Task: estimate the rev-vdW-DF2 result for the (10-10) surface of Y3PtIn3Sn2 (space group P-62m) (6.5 Å film) (remark: doubtful).
Answer: WF 3.79 eV

Q: What does HSE06 give for the (100) surface of Ba2Mg6In (space group C2/m) (5.3 Å film)?
A: The WF is 2.69 eV.

Task: estimate the rev-vdW-DF2 result for an Ag_Mg center in hexagonal magnesium tantalum boride MgTa3B8 (space group P6/mmm) (1 in 4) (remark: doubtful: it includes the strain energy of another functional's geometry).
Answer: substitution energy 2.52 eV

Q: What does r²SCAN+SOC give for a (001) slab of tetragonal MgIn8 intermetallic (space group I4/mmm) (4.9 Å film)?
A: The surface energy σ is 0.44 J m⁻².

Q: What does r2SCAN give for tetragonal calcium lead sulfide CaPbS2 (space group P4/mmm)?
A: The V/N is 25.1 Å³/atom.

Q: What does PBEsol give for a (10-10) slab of trigonal discandium carbide (Sc2C) (space group P-3m1) (11.4 Å film)?
A: The WF is 2.79 eV.

Task: estimate the mTASK result for Ir substituting for Pb in rock-salt PbTe (space group Fm-3m) (1 in 16).
Answer: calculated largest energy gap near the Fermi level 0.705 eV and calculated electronic gap between occupied and empty levels 0.000 eV
When undoped PbTe (rock salt, Fm-3m) is measured, the band gap is 0.32 eV (300 K, earlier experiment).

Q: What does OFR2 give for trigonal Ta6S11Br (space group P31m) (close pair) (remark: doubtful: it includes the strain energy of another functional's geometry)?
A: The energy of the pair relative to the two isolated defects is 0.134 eV.

Task: estimate the HSE06 result for a (110) slab of tetragonal zirconium lead oxide ZrPbO4 (space group I41md) (4.9 Å film).
Answer: surface energy σ 1.04 J m⁻²

Q: What does HSE06 give for monoclinic niobium tungsten nickel germanide NbW3Ni4Ge4 (space group Pm)?
A: The V/N is 13.5 Å³/atom.

Task: estimate the PBEsol result for a V_Sr^{0} center (4-fold site) in orthorhombic strontium lead fluoride Sr5Pb3F (space group Fmmm) (36-atom cell).
Answer: mean density of states in a window of roughly ±0.4 eV centred on EF 0.602 states/eV per atom

Task: estimate the rMS-RPBEl result for a V_S^{0} center (site 1 of 8) in trigonal tin niobium molybdenum sulfide SnNb2MoS8 (space group P3m1) (36-atom cell, from the pure elements) (remark: doubtful: it includes the strain energy of another functional's geometry).
Answer: formation enthalpy 1.82 eV